[PBE0@PBE] GeS (R3m), sheet, 1 layer (remark: doubtful): ionization potential (IP) = 7.42 eV; vs experimental value: GeS (orthorhombic (GeS-type, Pnma)): ionisation energy = 5.7 eV (photoemission)
[AM05] CdAs2O6 (P-31m), (11-20) surface, 4.9 Å film: ionization potential (IP) = 7.43 eV
[HSE06@PBE] Ga2SeS (#160), sheet, 1 layer (remark: doubtful): ionization potential (IP) = 6.44 eV
[DFT (LDA)] (10-10)-oriented wurtzite aluminum nitride surface, 16.2 Å film: ionization potential (IP) = 5.87 eV; vs experimental value: AlN (P63mc): ionisation energy = 9.5 eV (air-exposed epitaxial film, unchanged after sputter and anneal, synchrotron ARUPS)
[DFT-PBEsol] (010)-oriented TaNbO5 surface (#8), 9.6 Å film: ionization potential (IP) = 6.19 eV
[DFT (LDA)] (010)-oriented AlGa3As4 surface (#8), 9.9 Å film: ionization potential (IP) = 5.40 eV
[DFT (LDA)] cadmium selenide (CdSe), (10-10) film, about 11 Å thick: ionization potential (IP) = 5.79 eV
[DFT-PBE] (10-10)-oriented w-boron nitride surface (#186), 4.4 Å film: ionization potential (IP) = 5.68 eV
[WC] In4Al3GaSe4Te4, sheet (remark: doubtful): ionization potential (IP) = 5.02 eV
[revPBE+D3(BJ)] (001)-oriented diamond-cubic germanium surface, 8.5 Å film, hydrogen-capped: ionization potential (IP) = 4.68 eV
[r2SCAN+D3(BJ)] (11-20)-oriented high-pressure rhombohedral KO3Cl surface, 17.1 Å film: ionization potential (IP) = 6.67 eV
[HSE06+D3(BJ)] (11-20)-oriented Ga3Al2P5 surface (#160), 5.8 Å film: ionization potential (IP) = 6.02 eV
[DFT (LDA)] (100)-oriented Si3CGe2 surface (#119), 3.6 Å film: ionization potential (IP) = 4.45 eV
[DFT-PBEsol] (001)-oriented SrNiO2 surface (#63), 7.4 Å film: ionization potential (IP) = 3.40 eV
[DFT-PBE] (110)-oriented zinc-blende tin carbide surface, 9.0 Å film, hydrogen-capped: ionization potential (IP) = 4.54 eV
[PBE+D3] Sn3S2Se4 (R3), sheet, 2 layers (remark: doubtful): ionization potential (IP) = 6.26 eV
[DFT-PBE] (0001)-oriented β-tin nitride surface, 3.4 Å film: ionization potential (IP) = 6.28 eV; vs experimental value: Sn3N4 (Fd-3m): ionisation energy = 5.9 eV (film)
[hybrid DFT (HSE06)] scandium oxide (Sc2O3) (#164), (0001) surface plane, 5.5 Å film: ionization potential (IP) = 8.11 eV
[hybrid DFT (HSE06)] (11-20)-oriented Al2PAs surface (#156), 9.8 Å film: ionization potential (IP) = 6.03 eV
[DFT-PBEsol] rock-salt PbTe (Fm-3m), (110) surface, 11.5 Å film: ionization potential (IP) = 4.54 eV; vs experimental value: PbTe (Fm-3m): ionisation energy = 5 eV (photoemission threshold)
[rSCAN] zinc-blende GaP (F-43m), (110) surface, 13.6 Å film: ionization potential (IP) = 5.64 eV; vs experimental value: ionisation energy = 6.01 eV ((110) face)
[TPSS] HfZrS4, sheet: ionization potential (IP) = 6.52 eV
[HSE06@PBE] GaAl3PAs3 (Cm), (010) surface, 8.0 Å film: ionization potential (IP) = 5.76 eV
[DFT-PBE] zinc silicon nitride (ZnSiN2) (#160), (11-20) surface plane, 6.1 Å film: ionization potential (IP) = 5.63 eV
[DFT-PBEsol] (11-20)-oriented In4GaP2As3 surface (#160), 6.3 Å film: ionization potential (IP) = 5.07 eV
[DFT (r2SCAN)] (001)-oriented NaCl-type barium oxide surface, 13.7 Å film: ionization potential (IP) = 3.21 eV; vs experimental value: BaO (Fm-3m): ionisation energy = 5 eV (photoemission threshold)
[HSE06@PBE] InGaS2 (#164), sheet, 1 layer (remark: doubtful): ionization potential (IP) = 7.08 eV
[HSE06@PBE] (110)-oriented Si3C2Ge surface (#20), 4.5 Å film (remark: doubtful: the step to a band edge, which was taken from another method's bands, may not hold here): ionization potential (IP) = 4.33 eV
[DFT-PBEsol] (010)-oriented HfTiS4 surface (#65), 16.8 Å film: ionization potential (IP) = 6.16 eV
[hybrid DFT (HSE06)] As3Sb3Se4Te5, sheet (remark: doubtful): ionization potential (IP) = 4.91 eV
[DFT (LDA)] silica (SiO2), (110) film, about 12 Å thick, with Se for the outermost O: ionization potential (IP) = 6.76 eV
[DFT-PBE] (010)-oriented SrSiN2 surface (#14), 3.6 Å film: ionization potential (IP) = 3.19 eV